Computed values

compound, symmetry, case, functional, volume [Å³/atom], lab value
Re₄TcC₃, "P6̄m2, #187", -, r2SCAN, 11.1, -
ZnFe₂(SeO₄)₄, "P1̄, #2", -, r2SCAN+U, 15.7, -
Mg₇NiO₈, "P4/mmm, #123", -, r2SCAN+U, 9.3, -
LiCuIn₂S₄, "I4̄, #82", -, r2SCAN+rVV10, 21.6, -
ScHf₆TaGe₁₆, "P1, #1", -, r2SCAN, 17.7, -
Ac₂Si₂S₇, "P2₁/c, #14", -, r2SCAN, 26.1, -
Ag₃Au₂Zn₂, "R3̄m, #166", -, r2SCAN, 16.5, -
Ti₃Tl₂B₄, "R3̄m, #166", -, r2SCAN, 12.9, -
SnGe₂Si, "R3m, #160", -, r2SCAN, 24.9, -
RbLi₄AsI₂, "P4/mmm, #123", -, r2SCAN+rVV10, 26.1, -
NaSc₂Mg₂B₆, "P6̄m2, #187", -, r2SCAN+rVV10, 12.6, -
TbNi2Si2, P4/nmm, -, r2SCAN, 14.7, TbNi2Si2 (I4/mmm): volume = 14.95 Å³/atom (diffraction)
TlSc₃O₆, "Ia3̄, #206", -, r2SCAN, 12.6, -
V₆N₇, "P6̄m2, #187", -, r2SCAN, 8.5, -
K₂Sc₆Se₆S₃, "P6₃/mcm, #193", -, r2SCAN, 24.2, -
Co5Al3, P4/mmm, -, r2SCAN, 11.4, -
SrBi₇V₈O₃₂, "P1, #1", nonmagnetic calculation, r2SCAN, 13.4, -
Cr₅C₄, "I4/m, #87", -, r2SCAN, 9.7, -
Rh₂GeSi, "Pmc2₁, #26", -, r2SCAN, 14.3, -
GdBi15Te15Se16S, P1, -, r2SCAN+rVV10, 31.1, -
Na15Mg4Al7Sn4O30, P1, -, r2SCAN, 13.5, -
Al₂TiN₂, "P6̄m2, #187", -, r2SCAN, 11.0, -
Cs₃YRu₄Si₂P₂, "Cmcm, #63", -, r2SCAN+rVV10, 33.4, -
Be₂TeS, "Pna2₁, #33", -, r2SCAN+rVV10, 18.1, -
GaTi₃₆O₁₈, "P3m1, #156", -, r2SCAN, 12.2, -
HgMoO4, P-1, -, r2SCAN+U, 13.7, HgMoO4 (C2/c): volume = 13.58 Å³/atom (diffraction)
TaNbSi, "Pnma, #62", -, r2SCAN, 16.4, -
cuprous chromite, "R3̄m, #166", -, r2SCAN+U, 10.9, volume = 10.91 Å³/atom (diffraction)
needle-like strontium hafnium selenide, -, -, r2SCAN, 26.4, -
Ag₅Al₂₅Se₂S₃₈, "C2, #5", -, HSE06, 18.6, -
rutile ruthenium(IV) oxide, -, -, r2SCAN, 10.5, volume = 10.45 Å³/atom (diffraction)
Cs3Sb4, Cmcm, -, r2SCAN, 49.4, -